Computed values

Formula, Symmetry, System, Method, Remark, Result, observed
NbPF, #187, -, vdW-DF-C09, -, calculated Eg 0.0 eV, -
Cu3SSe2, #156, -, HSEsol, -, calculated Eg 0.0 eV, -
trigonal Se, -, -0.75% uniaxial deformation along [11-20], revPBE+D3, -, calculated minimum direct band gap 0.571 eV, unstrained Se (P3221): smallest direct gap = 1.95 eV (at an unstated temperature)
cubic PbTiO3, -, optimized from Pm-3m input geometry, GGA-PBEsol, -, energy relative to the P4mm phase 16.01 meV atom⁻¹, -
Mn2SbBr, #160, -, DFT-LDA, -, mean density of states in a window of roughly ±0.2 eV centred on EF 0.497 states/eV per atom; average vF 2.657 10⁵ m/s; largest atomic spin magnetic moment 3.399 μB, -
wurtzite GaP, #186, -1% uniaxial deformation along [11-20], SevenNet-0+D3(BJ) (machine-learned potential), without LO-TO splitting, maximum zone-center phonon frequency (no LO-TO splitting) 329 cm-1, "unstrained GaP (zinc blende, F-43m): highest zone-centre phonon = 367 cm⁻¹ (Raman spectroscopy)"
Ga6P5As, #21, -, r²SCAN, doubtful, effective mass of electrons 0.41 m₀, -
RuIrCo2, #12, -, GGA-PBEsol, -, magnetization M 0.6 μB per atom, -